Calculated properties

Boltzmann equation in PET-MAD, on a structure that the potential relaxed and DFT didn't gives BaAl<sub>6</sub>TiO<sub>12</sub> (R-3) (temperature: 300) a directionally averaged lattice contribution to the thermal conductivity at 300 K (MLFF + BTE) of 6.10 W/(m·K), a largest principal value of the lattice thermal conductivity tensor at 300 K (machine learning interatomic potential, phonon BTE) of 6.12 W/(m·K), a lowest directional lattice thermal conductivity at 300 K from the Boltzmann transport equation with a machine-learning interatomic potential of 6.07 W/(m·K), a ratio of maximum to minimum directional lattice thermal conductivity at 300 K from the Boltzmann transport equation with a machine learning interatomic potential of 1.01, an isotropic average of κ<sub>l</sub> at 300 K in the absence of isotopic disorder (MLFF-based Boltzmann transport calculation) of 6.14 W/(m·K) and a mean frequency-normalised phonon linewidth at 300 K from MLIP-based Boltzmann transport of 1.63 %.

Boltzmann equation in PET-MAD, on a structure that the potential relaxed and DFT didn't predicts that KLi2Ba4Ru2H15 (P-3m1) (temperature: 300) has a directionally averaged lattice contribution to the thermal conductivity at 300 K (MLFF + BTE) of 4.38 W/(m·K), a largest principal value of the lattice thermal conductivity tensor at 300 K (machine learning interatomic potential, phonon BTE) of 4.97 W/(m·K), a lowest directional lattice thermal conductivity at 300 K from the Boltzmann transport equation with a machine-learning interatomic potential of 3.20 W/(m·K), a ratio of maximum to minimum directional lattice thermal conductivity at 300 K from the Boltzmann transport equation with a machine learning interatomic potential of 1.56, an isotropic average of κ<sub>l</sub> at 300 K in the absence of isotopic disorder (MLFF-based Boltzmann transport calculation) of 4.56 W/(m·K) and a mean frequency-normalised phonon linewidth at 300 K from MLIP-based Boltzmann transport of 2.62 %.

In experiments on LiAlO2 (P41212), the thermal conductivity is 13.5 W/(m K) (300 K, experimental value quoted from Ortiz et al.). Boltzmann equation in PET-MAD, on a structure that the potential relaxed and DFT didn't predicts that LiAlO<sub>2</sub> (R-3m) (temperature: 300) has a directionally averaged lattice contribution to the thermal conductivity at 300 K (MLFF + BTE) of 23.40 W/(m·K), a largest principal value of the lattice thermal conductivity tensor at 300 K (machine learning interatomic potential, phonon BTE) of 29.85 W/(m·K), a lowest directional lattice thermal conductivity at 300 K from the Boltzmann transport equation with a machine-learning interatomic potential of 10.50 W/(m·K), a ratio of maximum to minimum directional lattice thermal conductivity at 300 K from the Boltzmann transport equation with a machine learning interatomic potential of 2.84, an isotropic average of κ<sub>l</sub> at 300 K in the absence of isotopic disorder (MLFF-based Boltzmann transport calculation) of 24.38 W/(m·K) and a mean frequency-normalised phonon linewidth at 300 K from MLIP-based Boltzmann transport of 1.43 %.

Boltzmann equation in PET-MAD, on a structure that the potential relaxed and DFT didn't predicts that Cs2HgSnTe4 (I-42m) (temperature: 300) has a directionally averaged lattice contribution to the thermal conductivity at 300 K (MLFF + BTE) of 0.56 W/(m·K), a largest principal value of the lattice thermal conductivity tensor at 300 K (machine learning interatomic potential, phonon BTE) of 0.86 W/(m·K), a lowest directional lattice thermal conductivity at 300 K from the Boltzmann transport equation with a machine-learning interatomic potential of 0.41 W/(m·K), a ratio of maximum to minimum directional lattice thermal conductivity at 300 K from the Boltzmann transport equation with a machine learning interatomic potential of 2.10, an isotropic average of κ<sub>l</sub> at 300 K in the absence of isotopic disorder (MLFF-based Boltzmann transport calculation) of 0.56 W/(m·K) and a mean frequency-normalised phonon linewidth at 300 K from MLIP-based Boltzmann transport of 4.63 %.

When PbMoO4 (I41/a) is measured, the thermal conductivity is 1.5 W/(m K) (scheelite, single crystal, 298 K). Boltzmann equation in PET-MAD, on a structure that the potential relaxed and DFT didn't gives PbMoO<sub>4</sub> (I4<sub>1</sub>/a) (temperature: 300) a directionally averaged lattice contribution to the thermal conductivity at 300 K (MLFF + BTE) of 1.34 W/(m·K), a largest principal value of the lattice thermal conductivity tensor at 300 K (machine learning interatomic potential, phonon BTE) of 1.43 W/(m·K), a lowest directional lattice thermal conductivity at 300 K from the Boltzmann transport equation with a machine-learning interatomic potential of 1.17 W/(m·K), a ratio of maximum to minimum directional lattice thermal conductivity at 300 K from the Boltzmann transport equation with a machine learning interatomic potential of 1.22, an isotropic average of κ<sub>l</sub> at 300 K in the absence of isotopic disorder (MLFF-based Boltzmann transport calculation) of 1.35 W/(m·K) and a mean frequency-normalised phonon linewidth at 300 K from MLIP-based Boltzmann transport of 5.13 %.

Boltzmann equation in PET-MAD, on a structure that the potential relaxed and DFT didn't predicts that CuScS<sub>2</sub> (P3m1) (temperature: 300) has a directionally averaged lattice contribution to the thermal conductivity at 300 K (MLFF + BTE) of 4.43 W/(m·K), a largest principal value of the lattice thermal conductivity tensor at 300 K (machine learning interatomic potential, phonon BTE) of 4.77 W/(m·K), a lowest directional lattice thermal conductivity at 300 K from the Boltzmann transport equation with a machine-learning interatomic potential of 3.75 W/(m·K), a ratio of maximum to minimum directional lattice thermal conductivity at 300 K from the Boltzmann transport equation with a machine learning interatomic potential of 1.27, an isotropic average of κ<sub>l</sub> at 300 K in the absence of isotopic disorder (MLFF-based Boltzmann transport calculation) of 4.45 W/(m·K) and a mean frequency-normalised phonon linewidth at 300 K from MLIP-based Boltzmann transport of 2.96 %.

Boltzmann equation in PET-MAD, on a structure that the potential relaxed and DFT didn't gives AgSi<sub>2</sub>P<sub>3</sub> (Cc) (temperature: 300) a directionally averaged lattice contribution to the thermal conductivity at 300 K (MLFF + BTE) of 4.24 W/(m·K), a largest principal value of the lattice thermal conductivity tensor at 300 K (machine learning interatomic potential, phonon BTE) of 5.66 W/(m·K), a lowest directional lattice thermal conductivity at 300 K from the Boltzmann transport equation with a machine-learning interatomic potential of 2.89 W/(m·K), a ratio of maximum to minimum directional lattice thermal conductivity at 300 K from the Boltzmann transport equation with a machine learning interatomic potential of 1.96, an isotropic average of κ<sub>l</sub> at 300 K in the absence of isotopic disorder (MLFF-based Boltzmann transport calculation) of 4.27 W/(m·K) and a mean frequency-normalised phonon linewidth at 300 K from MLIP-based Boltzmann transport of 1.40 %.

Boltzmann equation in PET-MAD, on a structure that the potential relaxed and DFT didn't predicts that Fr<sub>2</sub>Si<sub>4</sub>O<sub>9</sub> (P-1) (temperature: 300) has a directionally averaged lattice contribution to the thermal conductivity at 300 K (MLFF + BTE) of 0.73 W/(m·K), a largest principal value of the lattice thermal conductivity tensor at 300 K (machine learning interatomic potential, phonon BTE) of 0.98 W/(m·K), a lowest directional lattice thermal conductivity at 300 K from the Boltzmann transport equation with a machine-learning interatomic potential of 0.32 W/(m·K), a ratio of maximum to minimum directional lattice thermal conductivity at 300 K from the Boltzmann transport equation with a machine learning interatomic potential of 3.09, an isotropic average of κ<sub>l</sub> at 300 K in the absence of isotopic disorder (MLFF-based Boltzmann transport calculation) of 0.74 W/(m·K) and a mean frequency-normalised phonon linewidth at 300 K from MLIP-based Boltzmann transport of 6.32 %.

Boltzmann equation in PET-OMat, on a structure that the potential relaxed and DFT didn't gives Mg2NiO3 (Immm) (temperature: 300, grain: 20) a directionally averaged lattice contribution to the thermal conductivity at 300 K (MLFF + BTE) of 24.82 W/(m·K), a largest principal value of the lattice thermal conductivity tensor at 300 K (machine learning interatomic potential, phonon BTE) of 26.65 W/(m·K), a lowest directional lattice thermal conductivity at 300 K from the Boltzmann transport equation with a machine-learning interatomic potential of 22.55 W/(m·K), a ratio of maximum to minimum directional lattice thermal conductivity at 300 K from the Boltzmann transport equation with a machine learning interatomic potential of 1.18, an isotropic average of κ<sub>l</sub> at 300 K in the absence of isotopic disorder (MLFF-based Boltzmann transport calculation) of 25.85 W/(m·K) and a mean frequency-normalised phonon linewidth at 300 K from MLIP-based Boltzmann transport of 1.22 %.

Boltzmann equation in PET-MAD, on a structure that the potential relaxed and DFT didn't gives MgCN<sub>2</sub> (R-3m) (temperature: 300) a directionally averaged lattice contribution to the thermal conductivity at 300 K (MLFF + BTE) of 23.01 W/(m·K), a largest principal value of the lattice thermal conductivity tensor at 300 K (machine learning interatomic potential, phonon BTE) of 26.53 W/(m·K), a lowest directional lattice thermal conductivity at 300 K from the Boltzmann transport equation with a machine-learning interatomic potential of 21.26 W/(m·K), a ratio of maximum to minimum directional lattice thermal conductivity at 300 K from the Boltzmann transport equation with a machine learning interatomic potential of 1.25, an isotropic average of κ<sub>l</sub> at 300 K in the absence of isotopic disorder (MLFF-based Boltzmann transport calculation) of 23.84 W/(m·K) and a mean frequency-normalised phonon linewidth at 300 K from MLIP-based Boltzmann transport of 1.25 %.

Boltzmann equation in PET-MAD, on a structure that the potential relaxed and DFT didn't gives SnSeS (P4<sub>1</sub>22) (temperature: 300) a directionally averaged lattice contribution to the thermal conductivity at 300 K (MLFF + BTE) of 3.38 W/(m·K), a largest principal value of the lattice thermal conductivity tensor at 300 K (machine learning interatomic potential, phonon BTE) of 3.66 W/(m·K), a lowest directional lattice thermal conductivity at 300 K from the Boltzmann transport equation with a machine-learning interatomic potential of 3.24 W/(m·K), a ratio of maximum to minimum directional lattice thermal conductivity at 300 K from the Boltzmann transport equation with a machine learning interatomic potential of 1.13, an isotropic average of κ<sub>l</sub> at 300 K in the absence of isotopic disorder (MLFF-based Boltzmann transport calculation) of 3.42 W/(m·K) and a mean frequency-normalised phonon linewidth at 300 K from MLIP-based Boltzmann transport of 2.10 %.

Boltzmann equation in PET-MAD, on a structure that the potential relaxed and DFT didn't predicts that PbCu<sub>2</sub>O<sub>2</sub> (C2/c) (temperature: 300) has a directionally averaged lattice contribution to the thermal conductivity at 300 K (MLFF + BTE) of 3.08 W/(m·K), a largest principal value of the lattice thermal conductivity tensor at 300 K (machine learning interatomic potential, phonon BTE) of 3.62 W/(m·K), a lowest directional lattice thermal conductivity at 300 K from the Boltzmann transport equation with a machine-learning interatomic potential of 2.67 W/(m·K), a ratio of maximum to minimum directional lattice thermal conductivity at 300 K from the Boltzmann transport equation with a machine learning interatomic potential of 1.35, an isotropic average of κ<sub>l</sub> at 300 K in the absence of isotopic disorder (MLFF-based Boltzmann transport calculation) of 3.10 W/(m·K) and a mean frequency-normalised phonon linewidth at 300 K from MLIP-based Boltzmann transport of 2.17 %.

Boltzmann equation in PET-MAD, on a structure that the potential relaxed and DFT didn't predicts that NaGa2SnP3 (P63mc) (temperature: 300) has a directionally averaged lattice contribution to the thermal conductivity at 300 K (MLFF + BTE) of 7.21 W/(m·K), a largest principal value of the lattice thermal conductivity tensor at 300 K (machine learning interatomic potential, phonon BTE) of 10.07 W/(m·K), a lowest directional lattice thermal conductivity at 300 K from the Boltzmann transport equation with a machine-learning interatomic potential of 1.49 W/(m·K), a ratio of maximum to minimum directional lattice thermal conductivity at 300 K from the Boltzmann transport equation with a machine learning interatomic potential of 6.73, an isotropic average of κ<sub>l</sub> at 300 K in the absence of isotopic disorder (MLFF-based Boltzmann transport calculation) of 7.62 W/(m·K) and a mean frequency-normalised phonon linewidth at 300 K from MLIP-based Boltzmann transport of 1.21 %.

Boltzmann equation in PET-MAD, on a structure that the potential relaxed and DFT didn't predicts that ZnGa<sub>2</sub>GeN<sub>4</sub> (Pmn2<sub>1</sub>) (temperature: 300) has a directionally averaged lattice contribution to the thermal conductivity at 300 K (MLFF + BTE) of 92.25 W/(m·K), a largest principal value of the lattice thermal conductivity tensor at 300 K (machine learning interatomic potential, phonon BTE) of 95.58 W/(m·K), a lowest directional lattice thermal conductivity at 300 K from the Boltzmann transport equation with a machine-learning interatomic potential of 89.96 W/(m·K), a ratio of maximum to minimum directional lattice thermal conductivity at 300 K from the Boltzmann transport equation with a machine learning interatomic potential of 1.06, an isotropic average of κ<sub>l</sub> at 300 K in the absence of isotopic disorder (MLFF-based Boltzmann transport calculation) of 101.08 W/(m·K) and a mean frequency-normalised phonon linewidth at 300 K from MLIP-based Boltzmann transport of 0.45 %.

Boltzmann equation in PET-MAD, on a structure that the potential relaxed and DFT didn't predicts that Mg<sub>2</sub>Pt<sub>3</sub>O<sub>8</sub> (R-3m) (temperature: 300) has a directionally averaged lattice contribution to the thermal conductivity at 300 K (MLFF + BTE) of 22.44 W/(m·K), a largest principal value of the lattice thermal conductivity tensor at 300 K (machine learning interatomic potential, phonon BTE) of 29.61 W/(m·K), a lowest directional lattice thermal conductivity at 300 K from the Boltzmann transport equation with a machine-learning interatomic potential of 8.11 W/(m·K), a ratio of maximum to minimum directional lattice thermal conductivity at 300 K from the Boltzmann transport equation with a machine learning interatomic potential of 3.65, an isotropic average of κ<sub>l</sub> at 300 K in the absence of isotopic disorder (MLFF-based Boltzmann transport calculation) of 22.61 W/(m·K) and a mean frequency-normalised phonon linewidth at 300 K from MLIP-based Boltzmann transport of 0.91 %.

Boltzmann equation in PET-MAD, on a structure that the potential relaxed and DFT didn't gives NaCdSb (Pbca) (temperature: 300) a directionally averaged lattice contribution to the thermal conductivity at 300 K (MLFF + BTE) of 0.89 W/(m·K), a largest principal value of the lattice thermal conductivity tensor at 300 K (machine learning interatomic potential, phonon BTE) of 0.97 W/(m·K), a lowest directional lattice thermal conductivity at 300 K from the Boltzmann transport equation with a machine-learning interatomic potential of 0.85 W/(m·K), a ratio of maximum to minimum directional lattice thermal conductivity at 300 K from the Boltzmann transport equation with a machine learning interatomic potential of 1.14, an isotropic average of κ<sub>l</sub> at 300 K in the absence of isotopic disorder (MLFF-based Boltzmann transport calculation) of 0.90 W/(m·K) and a mean frequency-normalised phonon linewidth at 300 K from MLIP-based Boltzmann transport of 4.80 %.

Boltzmann equation in PET-MAD, on a structure that the potential relaxed and DFT didn't predicts that Lu<sub>2</sub>YN<sub>3</sub> (Immm) (temperature: 300, grain: 50) has a directionally averaged lattice contribution to the thermal conductivity at 300 K (MLFF + BTE) of 18.91 W/(m·K), a largest principal value of the lattice thermal conductivity tensor at 300 K (machine learning interatomic potential, phonon BTE) of 21.20 W/(m·K), a lowest directional lattice thermal conductivity at 300 K from the Boltzmann transport equation with a machine-learning interatomic potential of 17.28 W/(m·K), a ratio of maximum to minimum directional lattice thermal conductivity at 300 K from the Boltzmann transport equation with a machine learning interatomic potential of 1.23, an isotropic average of κ<sub>l</sub> at 300 K in the absence of isotopic disorder (MLFF-based Boltzmann transport calculation) of 18.92 W/(m·K) and a mean frequency-normalised phonon linewidth at 300 K from MLIP-based Boltzmann transport of 1.30 %.

Boltzmann equation in PET-MAD, on a structure that the potential relaxed and DFT didn't predicts that CuPd<sub>3</sub>O<sub>4</sub> (Pmna) (temperature: 300) has a directionally averaged lattice contribution to the thermal conductivity at 300 K (MLFF + BTE) of 36.24 W/(m·K), a largest principal value of the lattice thermal conductivity tensor at 300 K (machine learning interatomic potential, phonon BTE) of 39.29 W/(m·K), a lowest directional lattice thermal conductivity at 300 K from the Boltzmann transport equation with a machine-learning interatomic potential of 31.14 W/(m·K), a ratio of maximum to minimum directional lattice thermal conductivity at 300 K from the Boltzmann transport equation with a machine learning interatomic potential of 1.26, an isotropic average of κ<sub>l</sub> at 300 K in the absence of isotopic disorder (MLFF-based Boltzmann transport calculation) of 38.44 W/(m·K) and a mean frequency-normalised phonon linewidth at 300 K from MLIP-based Boltzmann transport of 0.70 %.

Boltzmann equation in PET-MAD, on a structure that the potential relaxed and DFT didn't predicts that MgAg<sub>2</sub>SiPo<sub>4</sub> (I-4) (temperature: 300) has a directionally averaged lattice contribution to the thermal conductivity at 300 K (MLFF + BTE) of 1.26 W/(m·K), a largest principal value of the lattice thermal conductivity tensor at 300 K (machine learning interatomic potential, phonon BTE) of 1.31 W/(m·K), a lowest directional lattice thermal conductivity at 300 K from the Boltzmann transport equation with a machine-learning interatomic potential of 1.23 W/(m·K), a ratio of maximum to minimum directional lattice thermal conductivity at 300 K from the Boltzmann transport equation with a machine learning interatomic potential of 1.06, an isotropic average of κ<sub>l</sub> at 300 K in the absence of isotopic disorder (MLFF-based Boltzmann transport calculation) of 1.27 W/(m·K) and a mean frequency-normalised phonon linewidth at 300 K from MLIP-based Boltzmann transport of 2.45 %.

Measurements on ZrIrSb (F-43m) find a thermal conductivity of 9.5 W/(m K) (polycrystal, 97% dense, 300 K, laser flash). Boltzmann equation in PET-OMAD, on a structure that the potential relaxed and DFT didn't predicts that ZrIrSb (F-43m) (temperature: 300) has a directionally averaged lattice contribution to the thermal conductivity at 300 K (MLFF + BTE) of 14.73 W/(m·K), a largest principal value of the lattice thermal conductivity tensor at 300 K (machine learning interatomic potential, phonon BTE) of 14.73 W/(m·K), a lowest directional lattice thermal conductivity at 300 K from the Boltzmann transport equation with a machine-learning interatomic potential of 14.73 W/(m·K), a ratio of maximum to minimum directional lattice thermal conductivity at 300 K from the Boltzmann transport equation with a machine learning interatomic potential of 1.00, an isotropic average of κ<sub>l</sub> at 300 K in the absence of isotopic disorder (MLFF-based Boltzmann transport calculation) of 15.01 W/(m·K) and a mean frequency-normalised phonon linewidth at 300 K from MLIP-based Boltzmann transport of 0.45 %.

Boltzmann equation in PET-MAD, on a structure that the potential relaxed and DFT didn't gives Be<sub>3</sub>HgPo<sub>4</sub> (P-43m) (temperature: 300) a directionally averaged lattice contribution to the thermal conductivity at 300 K (MLFF + BTE) of 4.18 W/(m·K), a largest principal value of the lattice thermal conductivity tensor at 300 K (machine learning interatomic potential, phonon BTE) of 4.18 W/(m·K), a lowest directional lattice thermal conductivity at 300 K from the Boltzmann transport equation with a machine-learning interatomic potential of 4.18 W/(m·K), a ratio of maximum to minimum directional lattice thermal conductivity at 300 K from the Boltzmann transport equation with a machine learning interatomic potential of 1.00, an isotropic average of κ<sub>l</sub> at 300 K in the absence of isotopic disorder (MLFF-based Boltzmann transport calculation) of 4.19 W/(m·K) and a mean frequency-normalised phonon linewidth at 300 K from MLIP-based Boltzmann transport of 1.84 %.

Boltzmann equation in PET-MAD, on a structure that the potential relaxed and DFT didn't predicts that LiSiS (P-3m1) (temperature: 300) has a directionally averaged lattice contribution to the thermal conductivity at 300 K (MLFF + BTE) of 12.02 W/(m·K), a largest principal value of the lattice thermal conductivity tensor at 300 K (machine learning interatomic potential, phonon BTE) of 15.72 W/(m·K), a lowest directional lattice thermal conductivity at 300 K from the Boltzmann transport equation with a machine-learning interatomic potential of 4.64 W/(m·K), a ratio of maximum to minimum directional lattice thermal conductivity at 300 K from the Boltzmann transport equation with a machine learning interatomic potential of 3.39, an isotropic average of κ<sub>l</sub> at 300 K in the absence of isotopic disorder (MLFF-based Boltzmann transport calculation) of 12.24 W/(m·K) and a mean frequency-normalised phonon linewidth at 300 K from MLIP-based Boltzmann transport of 1.71 %.

Boltzmann equation in PET-MAD, on a structure that the potential relaxed and DFT didn't predicts that Bi<sub>2</sub>Nb<sub>3</sub>Te<sub>5</sub> (I-43m) (temperature: 300) has a directionally averaged lattice contribution to the thermal conductivity at 300 K (MLFF + BTE) of 5.81 W/(m·K), a largest principal value of the lattice thermal conductivity tensor at 300 K (machine learning interatomic potential, phonon BTE) of 5.81 W/(m·K), a lowest directional lattice thermal conductivity at 300 K from the Boltzmann transport equation with a machine-learning interatomic potential of 5.81 W/(m·K), a ratio of maximum to minimum directional lattice thermal conductivity at 300 K from the Boltzmann transport equation with a machine learning interatomic potential of 1.00, an isotropic average of κ<sub>l</sub> at 300 K in the absence of isotopic disorder (MLFF-based Boltzmann transport calculation) of 5.86 W/(m·K) and a mean frequency-normalised phonon linewidth at 300 K from MLIP-based Boltzmann transport of 0.67 %.

Boltzmann equation in PET-OMat, on a structure that the potential relaxed and DFT didn't predicts that CeZr7O16 (P1) (temperature: 300) has a directionally averaged lattice contribution to the thermal conductivity at 300 K (MLFF + BTE) of 3.80 W/(m·K), a largest principal value of the lattice thermal conductivity tensor at 300 K (machine learning interatomic potential, phonon BTE) of 4.09 W/(m·K), a lowest directional lattice thermal conductivity at 300 K from the Boltzmann transport equation with a machine-learning interatomic potential of 3.55 W/(m·K), a ratio of maximum to minimum directional lattice thermal conductivity at 300 K from the Boltzmann transport equation with a machine learning interatomic potential of 1.15, an isotropic average of κ<sub>l</sub> at 300 K in the absence of isotopic disorder (MLFF-based Boltzmann transport calculation) of 3.81 W/(m·K) and a mean frequency-normalised phonon linewidth at 300 K from MLIP-based Boltzmann transport of 2.79 %.